First-principles data

crystal  symmetry  system  theory  remark  result  expt.
Bi2MgHfO8  Imm2  -  r2SCAN+rVV10  -  net spin moment 0.00 μB/atom  -
Mg30CoAlO32  P4/mmm, #123  -  r2SCAN+U  the magnetic order is undecided  maximum local moment m_max 1.83 μ_B; μ_0M 0.04 T; ferromagnetic stabilization energy relative to the lowest competing magnetic order 0.0 meV per magnetic atom  -
Fe3Sb7O14Br2  R3, #146  -  r2SCAN+U+rVV10  -  mass density 4.93 g/cm^3; ΔE vs. competing phases 189 meV per atom  -
Cr5B  Cmcm, #63  -  r²SCAN  -  mass density 6.64 g/cm^3; ΔE vs. competing phases 34 meV per atom; cohesive energy of the solid 4.04 eV atom⁻¹; DOS at E_F 0.29 per eV per atom  -
CsCr2OsO6  P63/mcm, #193  -  r2SCAN+U  -  mean atomic volume 16.7 Å^3/atom  -
RhPS  Pca21, #29  -  HSE  -  calculated minimum direct energy gap 2.54 eV  -
FeTiO3F  Cc  -  r2SCAN+U  -  altermagnetic (AM) stabilisation energy ΔE = min(E_non-AM) − min(E_AM) -0.5 meV per magnetic atom  -
Ag2HfO3  P63cm, #185  -  r²SCAN  -  calculated minimum direct energy gap 1.57 eV  -
La4Mn8GeSi3C4  Pmm2  -  r²SCAN  -  mass density 6.07 g/cm^3; cohesive energy of the solid 4.90 eV atom⁻¹; DOS at E_F 0.258 per eV per atom  -
Mg3WP4  Pmn21, #31  -  r2SCAN+rVV10  -  mean atomic volume 23.6 Å^3/atom  -
wurtzite-derived cadmium germanium nitride  -  light: 520, lifetime: 1, gap: HSE06, bands: semilocal  AMSET (on r2SCAN's bands)  -  electron mobility in the cell 792.9 cm² V⁻¹ s⁻¹; hole mobility (μ_h) of the cell's absorber 21.3 cm² V⁻¹ s⁻¹  -
Nb8V3N12  R-3m, #166  -  r²SCAN  -  formation energy per atom -1.26 eV atom⁻¹  -
magnesium cyanamide (MgCN2)  Pnma, #62  -  r2SCAN+rVV10  -  formation energy per atom -0.77 eV atom⁻¹  MgCN2 (R-3m): formation enthalpy = -60.3 kcal/mol (298 K)
Bi2S3  R-3m  no spin  r2SCAN+rVV10  -  mean atomic volume 26.2 Å^3/atom  Bi2S3 (Pnma): volume = 25.35 Å³/atom (diffraction)
Al2GeS  I-42d, #122  (001)-oriented surface  r2SCAN+rVV10  -  surface energy σ 1.10 J m⁻²  -
Th2W2O7  Fd-3m, #227  -  r²SCAN  -  G-modulus 74 GPa; Young's modulus 198 GPa  -
K3DyF6  P-3m1, #164  -  r²SCAN  -  mean atomic volume 17.1 Å^3/atom  -
CuVF3  R-3c, #167  -  r2SCAN+U  -  calculated band gap 0.80 eV  -
ordered AlTe0.5S2.5  R-3m, #166  -  r2SCAN+rVV10  -  net spin moment 0.00 μB/atom  -
L21 Co2MnAl  -  -  r²SCAN  -  mass density 7.31 g/cm^3; ΔE vs. competing phases 8 meV per atom; cohesive energy of the solid 4.42 eV atom⁻¹; DOS at E_F 0.41 per eV per atom  -
Re2RuP3  Pnma, #62  -  r2SCAN+rVV10  -  mass density 11.60 g/cm^3; cohesive energy of the solid 5.99 eV atom⁻¹; DOS at E_F 0.469 per eV per atom  -
MnPtS4  Imma, #74  -  r²SCAN  -  formation energy per atom -0.59 eV atom⁻¹  -
Co2FeRuS5  I-4  -  r2SCAN+rVV10  -  mean atomic volume 15.7 Å^3/atom  -
NbOF  P-1, #2  -  r²SCAN  -  net spin moment 0.00 μB/atom  -
GaAlGeO5  P-1  no spin  r2SCAN+U  -  calculated minimum direct energy gap 4.03 eV  -
Cu5AlO3S  Pca21, #29  -  r2SCAN+rVV10  -  net spin moment 0.00 μB/atom  -
Sr3Mo2Al3  Cmcm, #63  -  r²SCAN  -  mass density 3.63 g/cm^3; ΔE vs. competing phases 71 meV per atom; cohesive energy of the solid 3.60 eV atom⁻¹; DOS at E_F 0.50 per eV per atom  -
Mg2GaSbN4  Pmn21  -  r²SCAN  -  mean atomic volume 12.8 Å^3/atom  -
CoGeS3  I41/amd  -  r²SCAN  -  mean atomic volume 22.1 Å^3/atom  -
Ce2Fe3Ni  R-3m, #166  -  r2SCAN+rVV10  -  formation energy per atom -0.01 eV atom⁻¹  -
Ag4MnO3S  P1  -  r2SCAN+rVV10  -  net spin moment 0.00 μB/atom  -
CuCrF7  C2/m, #12  -  r2SCAN+U+rVV10  -  mass density 3.96 g/cm^3  -